Simulation summary

When Li5PS4Cl2 (Amm2, No. 38) (-0.5% biaxial strain in the (001) plane) is calculated with DFT-PBEsol, the electron band mass is 1.21 m0.
When cubic ferrosoferric oxide (+2% uniaxial strain along [001]) is calculated with SevenNet-l3i5 (machine-learned potential), the volume per atom is 11.2 Å3/atom. In the lab, unstrained Fe3O4 (Fd-3m) shows a volume of 10.56 Å³/atom (diffraction).
When NbMo3N4 (P-3m1, No. 164) is calculated with PET-OMAD-S (machine-learned potential), the incompressibility is 338 GPa.
We ran DFT-PBEsol on TaMo2N3 (P-3m1, No. 164) (+0.75% biaxial strain in the (10-10) plane) and found that its D(E) averaged from about 0.4 eV below to about 0.4 eV above E_F is 0.421 states/eV per atom, its energy relative to the unstrained structure is 2.492 meV/atom and its mean in-plane normal stress in the tension-positive convention is 5.284 GPa.
We ran rev-vdW-DF2 on h-BN (P63/mmc) (+0.5% uniaxial strain along [1-100]) and found that its energy relative to the unstrained structure is 0.550 meV/atom and its uniaxial normal stress (compression negative) is 4.160 GPa.
When GaN (gallium(III) nitride) is calculated with SevenNet-l3i5 (machine-learned potential), the elastic stiffness coefficient c44 is 82.78 GPa, the Poisson's ratio (Hill) is 0.271, the empirically estimated Vickers hardness is 14.32 GPa, the longitudinal wave velocity of the polycrystalline aggregate is 7.132 km/s, the transverse acoustic velocity v_T in polycrystalline form is 4.000 km/s and the Debye temperature (elastic) is 583.4 K. In experiments on it, the C44 is 105 GPa (wurtzite), the Poisson's ratio is 0.18 (single crystal, 298 K), the microindentation hardness is 10.2 GPa (wurtzite), the longitudinal speed of sound is 7.8 km/s (from the single-crystal elastic constants), the transverse speed of sound is 4.444 km/s (single crystal, average of measured single-crystal elastic constants) and the Debye temperature is 600 K (298 K).
We ran PET-OMat-S (machine-learned potential) on Ni3Au3Sn2 (Pm, No. 6) and found that its incompressibility is 116 GPa.
When CrFe3 (R-3m, No. 166) is calculated with vdW-DF (remark: not the ground state; doubtful), the net magnetization is 0.92 μ_B/atom.
We ran PBE0 on WZ indium(III) phosphide (+1.5% uniaxial strain along [0001]) and found that its theoretical energy band gap is 1.83 eV. When InP (P63mc) is measured, the band gap is 1.42 eV (nanostructure, 300 K, photoluminescence).
When AgCuAl (R3m, No. 160) is calculated with DFT-PBE, the lattice parameter along the a axis is 2.865 angstrom, the c is 19.28 angstrom, the calculated density is 7.212 g/cm³ and the average distance from each atom to its closest neighbor is 2.627 angstrom.
When CoPt2Ni (Cmmm) is calculated with PET-OMat-S (machine-learned potential) (remark: not the ground state), the volume per atom is 13.4 Å3/atom.
We ran PBE+U on K2CdCrF7 (Imma, No. 74) and found that its lattice parameter along the a axis is 7.872 angstrom, its unit cell dimension b is 11.16 angstrom and its c is 8.292 angstrom.
When ThCr2B6 (Immm, No. 71) (-3% uniaxial strain along [001]) is calculated with DFT-PBEsol, the D(E) averaged from about 0.2 eV below to about 0.2 eV above E_F is 0.350 states/eV per atom, the energy relative to the unstrained structure is 14.29 meV/atom and the uniaxial normal stress (compression negative) is -16.68 GPa.
We ran MACE-MPA-0 (machine-learned potential) on cubic perovskite lead metastannate and found that its volume per atom is 14.0 Å3/atom. Experimentally, PbSnO3 (Fd-3m) has a volume of 15.39 Å³/atom (diffraction).
We ran DFT-PBE on beta-niobium subnitride (-2.4% biaxial strain in the (0001) plane) (remark: doubtful: the k-mesh, or the interpolation on it, may be too coarse) and found that its D(E) averaged from about 0.2 eV below to about 0.2 eV above E_F is 0.365 states/eV per atom.
We ran DFT-PBE on MnCo7 (Cmm2, No. 35) (+3% uniaxial strain along [100], other dimensions held) and found that its net magnetization is 1.76 μ_B/atom.
We ran PET-MAD-S 1.6 (machine-learned potential) on PtPdTe2Se2 (P3m1, No. 156) (remark: without LO-TO splitting) and found that its maximum zone-center phonon frequency (no LO-TO splitting) is 207 cm⁻¹.
When In2CoF4 (I4/mmm, No. 139) is calculated with hybrid DFT (HSE06), the theoretical energy band gap is 2.99 eV.
We ran RPBE on Ba2RuTaO6 (Fm-3m, No. 225) (remark: doubtful: it includes the strain energy of another functional's geometry) and found that its formation energy is -2.25 eV per atom.
When BaPbSn2O6 (Amm2, No. 38) (+0.5% biaxial strain in the (001) plane) is calculated with DFT-PBEsol, the volume per atom is 14.0 Å3/atom.
We ran rigid-ion Morse (force field) on perovskite gadolinium scandium oxide (-0.8% uniaxial strain along [010]) and found that its volume per atom is 12.6 Å3/atom. In experiments on unstrained GdScO3 (Pnma), the volume is 12.47 Å³/atom (diffraction).
When Sn2Si3CGe4 (R3m, No. 160) (at 2 GPa) is calculated with PET-OMAD-S (machine-learned potential), the volume per atom is 21.0 Å3/atom.
When Ta5P6 (P63/mcm) (+1% uniaxial strain along [11-20]) is calculated with DFT-PBE, the volume per atom is 17.0 Å3/atom.
When HgCl2 (R-3m) is calculated with vdW-DF-C09, the volume per atom is 24.6 Å3/atom. Measurements on HgCl2 (Pnma) find a volume of 27.37 Å³/atom (diffraction).